According to HSEsol, Ag8In8Te7Se8I (space group C2) has an E_f of -0.41 eV/atom.

According to r²SCAN, a (011)-oriented MgFeIr surface (space group #74) has a surface energy per unit area of 1.92 J/m².

According to r²SCAN, Ba3Sr4O7 (space group #71) has an elongation of the equilibrium crystal shape of 1.06, a flatness of the Wulff construction of 1, a Wulff area fraction of the main facet family of 68 %, a Wulff-shape surface energy Σγ_hkl A_hkl/ΣA_hkl of 0.478 J/m², a formation energy ΔE_f for a 5 nm crystallite of -2.762 eV/atom and a Wulff shape sphericity Ψ of 0.81.

According to the study of adsorption in HSE06 (starting from r2SCAN's structures), the (001) surface of ScHfSi2 (space group Amm2) has a HSE06 adsorption energy of O of -1.56 eV.

At the r²SCAN level, La2Au3In5 (space group #36) shows a G-modulus of 33 GPa and a modulus of elasticity in tension of 87 GPa.

At the HSE level, SrO2 (space group C2/c) shows a calculated E_g of 5.15 eV.

According to r²SCAN, RhGeTe (space group #61) has a G-modulus of 78 GPa and a modulus of elasticity in tension of 191 GPa.

At the the study of adsorption in HSE06 (starting from r2SCAN's structures) level, a (10-11)-oriented Ca5V3O13 surface (space group #176) shows an adsorption energy E_ads of OH calculated with the HSE06 hybrid functional of 0.39 eV.

At the r²SCAN level, walstromite (BaCa2Si3O9) shows a compression modulus of 86 GPa.

According to RPBE, the (110) surface of Ti2CoNi (space group P4/mmm) has a ΔE_H (RPBE) of -0.62 eV, an E_ads of OH (RPBE) of -1.69 eV and a ΔE_H* − ΔE_OH* from RPBE of 1.07 eV.

According to r²SCAN, Ta2NiGe (space group #11) has a mean atomic volume of 15.3 Å^3/atom.

According to r²SCAN, ScMg2Ag (space group Fm-3m) has a ρ_calc of 4.23 g/cm3, a ΔE vs. competing phases of 83 meV/atom, an E_coh of 2.65 eV/atom and a D(E_F) of 0.40 per eV per atom.

According to r²SCAN, Pd2Si3 (space group P63/mmc) has a total magnetic moment per atom of 0.00 μB per atom.

At the G0W0@r2SCAN, before the exciton level, half-Heusler LiAlSi shows a calculated fundamental gap from G0W0 without electron–hole interaction of 0.66 eV.

According to r2SCAN+rVV10, against HSE06's band edges, Ge on Se's site in Sb16Se21S3 (space group P-1) has a donor CTL below the CB minimum of 0.81 eV, an acceptor level above the VBM of 0.98 eV, a deepest defect energy level (above the VBM or below the CBM, whichever is closer) of 0.67 eV, a photon energy ħω_max at the maximum of the defect emission band of 0.38 eV and a classical energy barrier to non-radiative capture at the defect of 0.10 eV.

According to HSE, LuTiO3Br (space group C2/m) has a calculated smallest direct band-gap energy E_g,dir of 4.24 eV, a ρ_calc of 6.35 g/cm3 and a ΔE vs. competing phases of 4 meV/atom.

According to r²SCAN, a (102)-oriented LaNi2GeSb surface (space group #129) (non-spin-polarized) has a surface energy per unit area of 1.18 J/m².

At the the study of doping limits (r2SCAN, against HSE06's band edges) level, ZrSiO4 (space group I41/amd) shows an n-type doping limit below the conduction band minimum of 0.28 eV and an E_F − E_V at the p-type doping limit of 0.93 eV.

At the r2SCAN+U level, YFeGe2O7 (space group #12) shows an E_f of -2.36 eV/atom.

According to harmonic phonons (r2SCAN+U, with PBEsol+U's Born charges), α-Sr2VO4 (space group I4/mmm) has a lowest q = 0 optical phonon wavenumber at the r2SCAN+U level (negative for an unstable mode) of 121 cm^-1, a max. phonon frequency at q = 0 (r2SCAN+U, without NAC) of 594 cm^-1, a r2SCAN+U frequency of the lowest cell-doubling zone-boundary phonon (imaginary modes listed as negative) of 65 cm^-1, a lowest phonon frequency ω_min in r2SCAN+U (negative if imaginary, otherwise set to 0) of 0 cm^-1, a maximum phonon frequency ω_max calculated with r²SCAN+U of 777 cm^-1 and a mean phonon wavenumber at the r²SCAN+U level of 301 cm^-1. Experimentally, it has a highest zone-centre phonon of 605 cm⁻¹ (polycrystal, 280 K, Lorentz fit to infrared reflectivity).

At the r2SCAN+rVV10 level, a (001)-oriented TaCu surface (space group #129) shows a surface energy per unit area of 2.54 J/m².

At the r²SCAN level, Ag16Cd8RhSi7O32 (space group #1) (remark: the magnetic order is undecided) shows a maximum local magnetic moment of 0.41 μ_B, a saturation magnetization of 0.01 T and an energetic preference for ferromagnetism over the lowest-lying alternative ordering of 0.0 meV per magnetic atom.

According to r²SCAN, a (110)-oriented Co3Al2Si surface (space group #123) has a workfunction of 4.96 eV.

At the r²SCAN level, the (110) surface of Ni7Pt3 (space group Pmm2) shows a workfunction of 5.02 eV.